| formula | space group | lab value | theory | remark | average volume per atom [Å^3/atom] |
|---|---|---|---|---|---|
| intermetallic Ag$_2$Cu$_5$ | I4/mmm | - | GGA-PBEsol | - | 12.9 |
| intermetallic Co$_3$Ag$_3$Cu | R3m | - | GGA-PBEsol | - | 13.4 |
| Ac$_2$S$_2$Te | P$\bar{3}$m1 | - | r²SCAN | - | 33.6 |
| Ca$_4$MgTeS$_4$ | Immm | - | optB88-vdW | - | 23.9 |
| intermetallic Nb$_2$Cu | I4/mcm | - | r²SCAN+SOC | - | 16.0 |
| strontium aluminum bismuth oxide (Sr$_2$AlBiO$_6$) | I4/m | - | r²SCAN | - | 12.5 |
| intermetallic MnPt$_2$Cu$_6$ | C2/m | - | r²SCAN | not the ground state | 12.7 |
| PdPtSi$_2$S$_6$ | Cm | - | r²SCAN+rVV10 | - | 20.8 |
| Ba$_4$PbAt$_4$ | C2/m | - | HSE | - | 54.0 |
| Zn$_2$Ge$_3$O$_8$ | C2/m | Zn2Ge3O8 (P4332): volume 10.65 Å³/atom (diffraction) | rigid-ion Morse (force field) | - | 10.4 |
| PbSi$_7$C$_2$ | Cm | - | r²SCAN | - | 17.4 |
| BaCaZn | C2/m | - | GGA-PBEsol | - | 36.6 |
| KHI$_2$ | I4/mcm | - | vdW-DF3-opt1 | - | 32.1 |
| 3R-silver aluminate | - | AgAlO2 (P63/mmc): volume 11.09 Å³/atom (diffraction) | PBEsol+D3(BJ) | - | 10.7 |
| intermetallic IrPt$_3$ | Pm$\bar{3}$m | - | r²SCAN+D3(BJ) | - | 14.8 |
| tetragonal HfZrPt₂AlBi | I4̄, tetragonal | - | GGA-PBEsol | - | 20.9 |